Calculated properties

| crystal | space group | method | result | lab value |
|---|---|---|---|---|
| AlB2-type B2Zr | - | r²SCAN-L | a 3.164 Å; unit cell dimension c 3.556 Å | a = 3.17, c = 3.53 Å |
| Co2SiO4 | Pnma | rVV10 | a 10.347 Å; unit-cell parameter b 5.995 Å; unit cell dimension c 4.854 Å | a = 10.302, b = 6.003, c = 4.782 Å (diffraction, on the paper's own axes) |